With HLE17, we obtain for SrMoF6 in P312 (+1.6% biaxial strain in the (11-20) plane, other dimensions held) a largest spin moment on one atom of 1.791 μB.

Calculations on cubic Ru3NbN4 in Pm-3m, cubic with GGA-PBEsol (remark: doubtful) yield a largest spin moment on one atom of 0.296 μB.

With HSE, we obtain for rhombohedral NiGeO3 in R3c, rhombohedral (remark: not the ground state) a largest spin moment on one atom of 1.730 μB.

With PBEsol+U+SOC, we obtain for orthorhombic MnAlF5 in Immm, orthorhombic (biaxial ε∥ = +2.4%, (100) plane) a largest spin moment on one atom of 4.695 μB and a largest orbital moment on one atom, in size of 0.000 μB. In experiments on unstrained MnAlF5 (phase not stated), the ordered moment is 4.05 μB (for Mn, 1.2 K).

Calculations on R-phase bismuth ferrite (biaxial ε∥ = +2%, (10-10) plane) with GGA-PBEsol yield a largest spin moment on one atom of 3.535 μB, an energy relative to the unstrained cell of 3.619 meV/atom and a mean in-plane stress, positive in tension of 2.317 GPa. In experiments on unstrained BiFeO3 (perovskite, R3c), the ordered moment is 3.7 μB (for Fe, neutron diffraction).

With HSE, we obtain for FeCuC5N6O in I4mm (+2.4% biaxial strain in the (001) plane, other dimensions held) a largest spin moment on one atom of 0.815 μB, an energy relative to the unstrained cell of 11.11 meV/atom and a mean in-plane stress, positive in tension of 3.472 GPa.

Calculations on rhombohedral K2RbErI6 in R3, rhombohedral with r²SCAN yield a largest spin moment on one atom of 2.943 μB.

Calculations on MnZnSe2 in R-3m with HSE (remark: not the ground state) yield a largest spin moment on one atom of 4.629 μB.

With MS0, we obtain for tetragonal AgMn2InTe4 in I-42m, tetragonal (biaxial ε∥ = +0.75%, (001) plane) a largest spin moment on one atom of 4.348 μB, an energy relative to the unstrained cell of 0.478 meV/atom and a mean in-plane stress, positive in tension of 0.381 GPa.

Calculations on monoclinic Ba3CoO6 in C2/m, monoclinic (cell parameters taken from Ba3IrO6) with GGA-PBEsol (remark: doubtful: two programs disagree under PBEsol) yield a largest spin moment on one atom of 1.565 μB.

Calculations on orthorhombic MgMn2Hg2Te5 in Imm2, orthorhombic with HSE (remark: not the ground state) yield a largest spin moment on one atom of 4.664 μB.

With HSE, we obtain for monoclinic K2CoF2Br2 in C2/m, monoclinic (biaxial ε∥ = +1%, (001) plane) a largest spin moment on one atom of 2.632 μB, an energy relative to the unstrained cell of 0.638 meV/atom and a mean in-plane stress, positive in tension of 0.442 GPa.

With Hartree-Fock, we obtain for tetragonal La2Mn2O3Te2 in I4/mmm, tetragonal a largest spin moment on one atom of 4.584 μB.

Calculations on HfVTi2S8 in P3m1 with HSE yield a largest spin moment on one atom of 1.215 μB.

Calculations on tetragonal AgNi2AlO4 in I-42m, tetragonal (biaxial ε∥ = -1.2%, (110) plane) with r²SCAN+rVV10 yield a largest spin moment on one atom of 1.636 μB, an energy relative to the unstrained cell of -52.00 meV/atom and a mean in-plane stress, positive in tension of 2.994 GPa.

With r²SCAN+rVV10, we obtain for γ-nickel orthosilicate (biaxial ε∥ = -1.6%, (110) plane) a largest spin moment on one atom of 1.678 μB, an energy relative to the unstrained cell of 5.940 meV/atom and a mean in-plane stress, positive in tension of -6.520 GPa. Experimentally, Ni2SiO4 (Pnma) has an ordered moment of 2.08 μB (for Ni, the larger of two sites' moments, at 2 K, by neutron diffraction, on a powder).